Calculated properties

At the optB86b-vdW level, Co2FeGa (Fm-3m) shows a spin moment of Co of 1.21 μB and a spin moment of Fe of 2.76 μB.

At the r²SCAN+D4 level, LaCoGe3 (I4mm) shows a spin moment of Co of 0.00 μB.

According to optB86b-vdW, olivine Co2SiO4 has a spin moment of Co of 2.44 μB. Experimentally, Co2SiO4 (Pnma) has an ordered moment of 3.35 μB (single crystal, for Co, 2.5 K, Co2 (4c) site, neutron diffraction).

At the GGA-PBEsol level, CdI2-type CoBr2 shows a spin moment of Co of 2.33 μB. Measurements on it find an ordered moment of 2.8 μB (for Co, by neutron diffraction).

At the vdW-DF-cx level, CdCl2-type CoCl2 shows a spin moment of Co of 2.47 μB. Experimentally, CoCl2 (R-3m) has an ordered moment of 3 μB (for Co, neutron diffraction).

At the vdW-DF2 level, spinel CoCr2O4 (Fd-3m) shows a spin moment of Co of 2.27 μB and a spin moment of Cr of 2.39 μB.